crystal & symmetry & case & method & theoretical electronic band gap [eV] & observed \\
\hline
tetragonal K$_2$TaVO$_6$ & P4/mmm, #123 & at a pressure of 4 GPa & SCAN & 0.30 & - \\
tetragonal scandium niobate (ScNbO$_4$) & P$\bar{4}$m2, #115 & at a pressure of 4 GPa & DFT (r2SCAN) & 2.26 & ScNbO4 (monoclinic wolframite-type, P2/c) at ambient pressure: band gap = 4.8 eV (powder, UV-vis diffuse reflectance) \\
rhombohedral Ga$_3$PO$_7$ & R3m, #160 & (0001) plane strained biaxially by +2% & DFT-PBE & 2.82 & - \\
GeSiC2 & P3m1 & +1.2% biaxial strain in the (11-20) plane & hybrid DFT (HSE06) & 3.07 & - \\